Calculated properties

crystal	symmetry	system	method	volume [Å³/atom]	observed
CaPtBi2	P-6m2	-	DFT (r2SCAN)	28.6	-
Rh5Ru	P4/mmm	-	MS-PBEl	13.6	-
YCuSi	P4/nmm	-	DFT (PBEsol)	17.8	YCuSi (P63/mmc): volume 18.49 Å³/atom (diffraction)
YSc3Al4Si4	Cm	-	DFT (PBEsol)	17.5	-
CaSb2	Cmcm	-	PET-OMAD-S (machine-learned potential)	27.0	-
Na2PdH6	Fm-3m	-	optB88-vdW	10.8	-
Ta2MoSi2	P4/mbm	-	DFT (LDA)	14.7	-
InSnSb	F-43m	-	r²SCAN+rVV10+SOC	31.6	-
L12 TiCo3	-	-3.6% (111) biaxial strain	DFT (PBEsol)	10.5	unstrained TiCo3 (Pm-3m): volume 11.38 Å³/atom (diffraction)
HfAu4	I4/m	-	MS1	17.2	-
EuAgSeF	P4/nmm	-	hybrid DFT (HSE06)	20.3	volume 19.89 Å³/atom (293 K, diffraction)
BaPdInSn2	I4mm	-	rev-vdW-DF2	27.2	-
ilmenite LiNbO3	-	+0.5% (0001) biaxial strain	DFT (PBEsol)	11.1	unstrained LiNbO3 (R-3): volume 11.26 Å³/atom (diffraction)
Sc2In3N5	Imm2	-	r²SCAN+SOC	15.1	-
Sc4La3BiO12	P1	-2% biaxial strain in the (001) plane	DFT (r2SCAN)	13.1	-
CoFBr	P21/m	-	rVV10	17.9	-
RuPdZn2	P4/mmm	-	MS-B86bl	13.6	-
BaCrF6	R-3m	+1% (0001) biaxial strain	MACE-MPA-0 (machine-learned potential)	15.4	unstrained BaCrF6 (R-3m): volume 13.83 Å³/atom (diffraction)
CsKLa2O4	P-6m2	-	DFT (PBEsol)	19.4	-
Ta2NiAl3	R-3m	-	MS-B86bl	14.7	-
Li2TiF6	P-31m	-	MS2	10.0	Li2TiF6 (P42/mnm): volume 10.64 Å³/atom (diffraction)
Rb3ClBr2	Immm	-	vdW-DF2	40.9	-
PtPd3	P-6m2	-	WC	14.8	-
ZrAu2Al	P63/mmc	-	DFT (PBEsol)	18.1	-